- Eu1 In1 Zn3 [No. 107]: HSEsol calculated band gap 0.00 eV
- ordered W2Al0.75Ga0.25 [No. 71]: r2SCAN density 14.46 g/cm³, mean distance to the nearest neighbour 2.686 Å, lattice constant a 4.613 Å, lattice constant b 8.736 Å, lattice constant c 9.239 Å, mean distance from Al to its 10 nearest neighbours 2.785 Å
- Ge1 Mg3 O1 [No. 221]: SevenNet-0 (machine-learned potential) formation energy -1.01 eV per atom
- wurtzite zinc(II) oxide, -3% equibiaxial strain in (10-10): LDA (remark: without LO-TO splitting) highest zone-center phonon frequency 560 cm⁻¹ [lab value: unstrained ZnO (P63mc): highest zone-centre phonon 551.7 cm⁻¹ (single crystal, 10 K, inelastic neutron scattering)]